First-principles data

According to HSE06@PBE, a sheet of MoO3 has a calculated band gap of 3.2 eV. At the PBEsol level, Fe3Ni in Pm-3m (keeping the Fe3Pd lattice) shows a mean distance to the nearest neighbour of 2.597 Å and a mean distance from the Ni site to its 12 nearest neighbours of 2.597 Å. At the PET-MAD-S 1.6 (machine-learned potential) level, CHfN3Ti3 in R3m shows a shear modulus (Hill average) of 155.2 GPa, a Young's modulus (Hill average) of 381.5 GPa, an elastic constant C11 of 428.1 GPa, an elastic constant C12 of 119.6 GPa, an elastic constant C13 of 153.9 GPa and an elastic constant C33 of 402.5 GPa. At the PBEsol level, AsClLaRb in R3m ((0001) plane strained biaxially by +1%) shows a lattice constant a of 4.476 Å, a lattice constant c of 22.92 Å, a density of 4.194 g/cm³, a mean distance to the nearest neighbour of 3.094 Å, a shortest distance from As to its first shell of neighbours of 2.900 Å and a longest distance from As to its first shell of neighbours of 2.900 Å. At the CHGNet 0.3.0 (machine-learned potential) level, zinc monoxide in F-43m (remark: without LO-TO splitting) shows a top optical phonon of 336 cm⁻¹. Experimentally, ZnO (P63mc) has a highest zone-centre phonon of 551.7 cm⁻¹ (single crystal, 10 K, inelastic neutron scattering). At the PBE level, CaCoIn3Zn in Cmcm shows a largest spin moment on one atom of 0.000 μB. At the B3LYP level, orthorhombic calcium dibromide ((100) in-plane biaxial strain of +2.4%, no out-of-plane cell relaxation) shows a calculated smallest direct gap of 6.212 eV. According to PBE, AlBiO6Sc2 in R3 has a bulk modulus of 158 GPa. At the r2SCAN+rVV10 level, ordered BaZr0.5Ti0.5O3 in P4/mmm (under uniaxial strain of +1% in the [001] direction) shows an energy relative to the unstrained cell of 1.178 meV/atom and a uniaxial stress, positive in tension of 2.716 GPa. At the r²SCAN level, CuInGaO4 in R3m shows a net moment of 0.1 μB per atom. At the LDA level, MgO2Sn in P4mm (4 GPa) shows a volume of 15 Å³ per atom. At the revPBE level, Ir2O8RuV in Cmm2 shows a density of states within about 0.4 eV of the Fermi level of 0.536 states/eV per atom, a spin polarisation near the Fermi level of 15.64 % and a largest spin moment on one atom of 0.779 μB.